compound	space group	case	experiment	theory	remark	result
NbAu2Zn3(101) surface	P4/mmm, no. 123	thickness t = 8.3 Å	-	DFT-HSE06	-	computed energy band gap 0.0 eV
CeNi2As2	P4/nmm	(100) surface, 8.3 Å film	-	DFT-PBEsol	-	workfunction 4.1 eV
Ta2Pt9Al	P4/mmm	neutral C interstitial, 24-atom cell, from the pure elements	-	WC	doubtful: it includes the strain energy of another functional's geometry	defect formation enthalpy ΔH_f 2.2 eV
TlIO4	I4_1/a, no. 88	Va_O[0] center, periodic cell with 24 atoms	-	RS-DDH+SOC	-	computed largest gap near E_F 3.704 eV; computed energy gap between occupied and unoccupied states 3.704 eV
Pt7Ge	Fm-3m, no. 225	Va_Ge[0] center, periodic cell with 32 atoms	-	DFT-r2SCAN	-	avg. 1NN radial relaxation around the defect (+ outward, − inward) -0.047 Å; largest host-atom relaxation distance 0.047 Å
InBi4Se7	P-3m1, no. 164	Va_Se[0] center (site 2 of 4), 36-atom supercell, referenced to the pure elements	-	PET-OMat-S (machine-learned potential)	doubtful: it includes the strain energy of another functional's geometry	defect formation enthalpy ΔH_f 1.4 eV
La2Ni3Pd2Au2	Fmm2, no. 42	-	-	DFT-r2SCAN	doubtful: the cell and its end members may not have kept one structure	mixing energy relative to La2Ni3Pd4 and La2Ni3Au4 in the Fmmm structure -21.75 meV atom⁻¹
YPd2Si	P63/mmc	(10-10) surface, 11.0 Å film	-	DFT-HSE06	-	computed energy band gap 0.0 eV
trirutile MgBi2O6	-	Ag_Bi center, on 1 of 8 sublattice sites	undoped MgBi2O6 (P42/mnm): optical gap = 1.61 eV (diffuse reflectance)	HISS	-	computed largest gap near E_F 2.007 eV; computed energy gap between occupied and unoccupied states 2.007 eV
Ti5Mo5Ge3Si3	Cm, no. 8	Hf_Ti center (next to 2 Ge, 2 Mo, 3 Si and 4 Ti), on 1 of 10 sublattice sites	-	DFT-HSE06	-	ΔE_sub 0.2 eV
V2SnO6	P-31m, no. 162	Li_i[0] center, periodic cell with 27 atoms	-	r2SCAN+rVV10	-	electronic DOS in a window of about ±0.4 eV centered on the Fermi energy 0.362 states/eV per atom; spin polarisation of the electronic states near the Fermi level 99.73 %; net spin magnetisation per cell 7 μ_B; largest local spin magnetic moment μ_spin 1.126 μ_B
Mo3VS6Se2	Cm, no. 8	-	-	r2SCAN+rVV10	-	electronic DOS in a window of about ±0.4 eV centered on the Fermi energy 0.315 states/eV per atom
Zr5In3(110) surface	Fmmm, no. 69	thickness t = 10.2 Å	-	r2SCAN+rVV10	-	electronic DOS in a window of about ±0.2 eV centered on the Fermi energy 1.175 states/eV per atom
La8SbPTe6	C2/m, no. 12	-	-	DFT-PBEsol	-	electronic DOS in a window of about ±0.4 eV centered on the Fermi energy 0.578 states/eV per atom; mixing energy relative to La4PTe3 and La4SbTe3 in the R-3m structure 5.206 meV atom⁻¹
MgTaZnSn	P-1	-	-	DFT-PBEsol	-	bulk modulus K 105 GPa
Ba4Ca8Al3Pb	Cm, no. 8	-	-	PET-OMat-S (machine-learned potential)	-	shear modulus (VRH average) 11.29 GPa; E_Hill 28.44 GPa; Γ-point frequency of the computational cell's topmost phonon branch 208.5 1/cm; mixing energy relative to BaCa2Al and BaCa2Pb in the Cmcm structure -0.294 meV atom⁻¹; VRH Poisson's ratio 0.259; polycrystalline longitudinal sound velocity 3.395 km s⁻¹
CuCo3Ni2S8	R3m, no. 160	Cu_Ni[0] center (6-fold site), periodic cell with 28 atoms	-	DFT-r2SCAN	-	electronic DOS in a window of about ±0.4 eV centered on the Fermi energy 0.496 states/eV per atom
InS	R-3m, no. 166	-	InS (Pnnm): volume = 23.29 Å³/atom (diffraction)	MACE-MPA-0+D3(BJ) (machine-learned potential)	-	atomic volume 27 Å3/atom
D019 Ti3Sn	-	Bi_Sn center, on 1 of 6 sublattice sites	-	DFT-PBEsol	-	electronic DOS in a window of about ±0.4 eV centered on the Fermi energy 1.230 states/eV per atom
ordered Zr0.5Ti0.5PtSi	Pmc2_1, no. 26	-	-	rev-vdW-DF2	doubtful: it includes the strain energy of another functional's geometry	formation energy -1.1 eV/atom
Na2RuF6	P-31m, no. 162	Rb_Na center, on 1 of 6 sublattice sites	-	BEEF-vdW	doubtful: it includes the strain energy of another functional's geometry	ΔE_sub 0.4 eV
Ti3Hf2C2N3	C2, no. 5	Ge_C center (next to 2 Hf and 4 Ti), on 1 of 10 sublattice sites	-	DFT-r2SCAN	-	electronic DOS in a window of about ±0.4 eV centered on the Fermi energy 0.345 states/eV per atom
YMnGe(100) surface	P4/nmm, no. 129	thickness t = 11.8 Å	-	DFT-PBEsol	-	net spin moment 0.7 Bohr magnetons per atom
ZrGe2	P2_1/m, no. 11	-	-	DFT-r2SCAN	-	lattice parameter a 3.815 Å; lattice parameter b 3.770 Å; c 7.845 Å; theoretical density 7.174 g/cc; ⟨d_NN⟩ 2.679 Å; average distance from Ge to its 8 nearest neighbors 2.804 Å